Calculated properties

formula  symmetry  functional  V(300 K) from PBEsol including phonons [Å3/atom]  expt.
LiLaB2O5  C2221  PBEsol, at 300 K with vibrations  11.13  -
Si  P2/m  PBEsol, at 300 K with vibrations  22.42  Si (Fd-3m): volume 20.02 Å³/atom (298 K, diffraction)
cubic OsTa3  Pm-3n  PBEsol, at 300 K with vibrations  16.80  -
monoclinic HfSrSiO5  C2/c  PBEsol, at 300 K with vibrations  13.35  -
cubic Ga6Pt7Sc4  Im-3m  PBEsol, at 300 K with vibrations  16.31  -
rhombohedral ScCd3CsS5  R3m  PBEsol, at 300 K with vibrations  25.18  -
trigonal AlYTeO6  P312  PBEsol, at 300 K with vibrations  11.95  -